Computed values

Compound	Space group	Theory	Volume per atom [Å3/atom]	experimental value
Be₂SSe₂Zn	Imm2, #44	DFT (r2SCAN)	18	-
CuO₃P	P2₁2₁2₁, #19	DFT (r2SCAN)	14	-
MgO₆Sr₂Te	R-3m, #166	DFT (r2SCAN)	13	-
potassium zinc arsenide KZnAs	P6₃/mmc, #194	r2SCAN+rVV10	26	volume 26.43 Å³/atom (diffraction)
lithium iron hydride Li₄FeH₆	R-3c, #167	r2SCAN+rVV10	8	-
CaN₂O₂Zr₂	Cmc2₁, #36	rev-vdW-DF2	13	-
barium lanthanum germanide BaLaGe₆	P-6m2, #187	DFT (r2SCAN)	24	-
titanium rhenium oxide TiRe₂O₆	P-31m, #162	DFT (r2SCAN)	10	-
copper aluminum arsenide CuAlAs₄	Pc, #7	hybrid DFT (HSE06)	23	-
BaWO3F2	Ama2	hybrid DFT (HSE06)	17	-
BaLaN₃Nb₂O₃	Pmc2₁, #26	hybrid DFT (HSE06)	14	-
Hg₂Ni₃O₈Te	P4₃32, #212	r2SCAN+U	12	-
As₂S₃Tm₃	I4/mmm, #139	DFT (r2SCAN)	21	-
intermetallic Hf₄Ni₃CuSn₄	P-43m, #215	DFT (r2SCAN)	19	-
LiCuSb2Te4	R3m	DFT (r2SCAN)	29	-
SiB6	R-3m	DFT (r2SCAN)	9	SiB6 (Pm-3m): volume 10.06 Å³/atom (diffraction)